Calculations on Ta2WB6 (R-3m) with DFT-PBEsol yield a density of states within about 0.4 eV of the Fermi level of 0.369 states/eV per atom, a shear modulus (Hill average) of 185.0 GPa, a Young's modulus (Hill average) of 465.4 GPa, a highest zone-centre vibration of the computed cell of 839.8 cm⁻¹, a Poisson's ratio (Hill average) of 0.258 and a longitudinal speed of sound in a polycrystal of 6.699 km/s.

With hybrid DFT (HSE06), we obtain for Sc2Rh4CuPtB2 (I4/mmm) a density of states within about 0.4 eV of the Fermi level of 0.284 states/eV per atom and a highest zone-centre vibration of the computed cell of 694.8 cm⁻¹.

With DFT-PBEsol, we obtain for Ti2NbWAl2 (I4mm) a density of states within about 0.4 eV of the Fermi level of 0.756 states/eV per atom, a highest zone-centre vibration of the computed cell of 340.6 cm⁻¹ and an energy of mixing from Ti3WAl2 and Nb3WAl2 in the P4/mmm structure of 0.412 meV/atom.

Calculations on Sn2SiC (Cm) with optB86b-vdW yield a density of states within about 0.4 eV of the Fermi level of 0.157 states/eV per atom.

With SOGGA, we obtain for Ti6ReMoNi4 (I4/mmm) a density of states within about 0.4 eV of the Fermi level of 1.032 states/eV per atom.

With hybrid DFT (HSE06), we obtain for LaScMo10 (I4/mmm) a density of states within about 0.4 eV of the Fermi level of 0.578 states/eV per atom.

With DFT (LDA), we obtain for Hf2Pb (I4/mcm) a density of states within about 0.4 eV of the Fermi level of 0.458 states/eV per atom.

With DFT-PBEsol, we obtain for MnFe3 (Pm-3n) (remark: doubtful) a density of states within about 0.4 eV of the Fermi level of 1.153 states/eV per atom, a spin polarisation near the Fermi level of -31.39 %, a shear modulus (Hill average) of 117.6 GPa, a Young's modulus (Hill average) of 291.2 GPa, an elastic constant C11 of 441.4 GPa and an elastic constant C12 of 57.26 GPa.

Calculations on Sc4Au6CuAg (I4mm) with DFT (LDA) yield a density of states within about 0.4 eV of the Fermi level of 0.363 states/eV per atom.

With DFT-PBEsol, we obtain for B2 RuAl (Pm-3m) a density of states within about 0.4 eV of the Fermi level of 0.773 states/eV per atom, a shear modulus (Hill average) of 114.7 GPa, a Young's modulus (Hill average) of 293.3 GPa, an elastic constant C11 of 338.4 GPa, an elastic constant C12 of 162.0 GPa and an elastic constant C44 of 136.7 GPa. When it is measured, the shear modulus is 106 GPa (polycrystal, experimental column of Table 8) and the Young's modulus is 271 GPa (polycrystal, experimental column of Table 8).

With hybrid DFT (HSE06), we obtain for FeCoNi4 (Pmm2) a density of states within about 0.4 eV of the Fermi level of 0.390 states/eV per atom, a spin polarisation near the Fermi level of -45.38 % and a largest spin moment on one atom of 3.358 μB.

Calculations on SbGaAlAs3 (C2221) with DFT (r2SCAN) yield a density of states within about 0.4 eV of the Fermi level of 0.258 states/eV per atom.

Calculations on AlB2-type zirconium boride (P6/mmm) with DFT (LDA) yield a density of states within about 0.4 eV of the Fermi level of 0.101 states/eV per atom.

With hybrid DFT (HSE06), we obtain for HfScTa2Ga2 (Imma) a density of states within about 0.4 eV of the Fermi level of 0.533 states/eV per atom and a highest zone-centre vibration of the computed cell of 235.1 cm⁻¹.

Calculations on fluorite-type PtSn2 (Fm-3m) with r2SCAN+SOC (remark: doubtful) yield a density of states within about 0.4 eV of the Fermi level of 0.387 states/eV per atom.

Calculations on HfZr5In3N3 (Cm) with HSEsol yield a density of states within about 0.4 eV of the Fermi level of 0.329 states/eV per atom.

With r2SCAN+rVV10, we obtain for TaMoIr10 (C2/m) a density of states within about 0.4 eV of the Fermi level of 0.630 states/eV per atom.

With r2SCAN+SOC, we obtain for LaZnP (Cmcm) a density of states within about 0.4 eV of the Fermi level of 0.369 states/eV per atom.

Calculations on NbAl2 (P6/mmm) with DFT-PBEsol yield a density of states within about 0.4 eV of the Fermi level of 0.639 states/eV per atom.

With DFT-PBEsol, we obtain for La3YSc4Sb4 (I4mm) (applied [001]–[100] shear of +1.8%) a density of states within about 0.4 eV of the Fermi level of 1.167 states/eV per atom, an energy relative to the unstrained cell of 0.810 meV/atom and a shear stress of 0.519 GPa.

Calculations on Ir4Cu (I4/m) with DFT (r2SCAN) yield a density of states within about 0.4 eV of the Fermi level of 0.877 states/eV per atom.

With optB88-vdW, we obtain for Ti2Pd (Fmmm) a density of states within about 0.4 eV of the Fermi level of 0.804 states/eV per atom.

Calculations on CdSiAsN (I212121) with DFT (LDA) yield a density of states within about 0.4 eV of the Fermi level of 0.086 states/eV per atom.

Calculations on LuScIn4S8 (C2/m) ((010) in-plane biaxial strain of -3%) with SG4 yield a density of states within about 0.4 eV of the Fermi level of 0.381 states/eV per atom.

Calculations on Y3InZn2 (P4/mmm) with DFT (r2SCAN) yield a density of states within about 0.4 eV of the Fermi level of 0.663 states/eV per atom and a highest zone-centre vibration of the computed cell of 182.8 cm⁻¹.

With DFT (LDA), we obtain for RhAs (rhodium monoarsenide) (Pnma) a density of states within about 0.4 eV of the Fermi level of 0.466 states/eV per atom.

Calculations on MgZr2N (C2/m) with hybrid DFT (HSE06) (remark: doubtful) yield a density of states within about 0.4 eV of the Fermi level of 0.434 states/eV per atom.

Calculations on Hf2In (P63/mmc) with DFT-PBEsol yield a density of states within about 0.4 eV of the Fermi level of 0.971 states/eV per atom, a shear modulus (Hill average) of 52.18 GPa, a Young's modulus (Hill average) of 136.2 GPa, an elastic constant C11 of 193.9 GPa, an elastic constant C12 of 111.8 GPa and an elastic constant C13 of 51.97 GPa.

With hybrid DFT (HSE06), we obtain for ordered ZrTe0.5Se0.5 (Imma) a density of states within about 0.4 eV of the Fermi level of 0.497 states/eV per atom, a highest zone-centre vibration of the computed cell of 222.5 cm⁻¹ and an energy of mixing from ZrSe and ZrTe in the P4/nmm structure of 15.60 meV/atom.

With rSCAN, we obtain for HgSnBiAs (I212121) a density of states within about 0.4 eV of the Fermi level of 0.184 states/eV per atom.

Calculations on Nb2InC (niobium indium carbide) (R3m) with r2SCAN+SOC yield a density of states within about 0.4 eV of the Fermi level of 0.381 states/eV per atom.

Calculations on CrAu4 (C2/m) (+4.5% biaxial strain in (001), no Poisson relaxation) with DFT (LDA) yield a density of states within about 0.4 eV of the Fermi level of 0.535 states/eV per atom and a largest spin moment on one atom of 3.530 μB. Experiment gives unstrained CrAu4 (Au4X structure, I4/m) an ordered moment of 3.2 μB (for Cr, literature magnetic measurement).